rSCAN gives rocksalt NaF a cell volume per atom of 12 Å³ per atom. When it is measured, the volume is 12.44 Å³/atom (303 K, diffraction).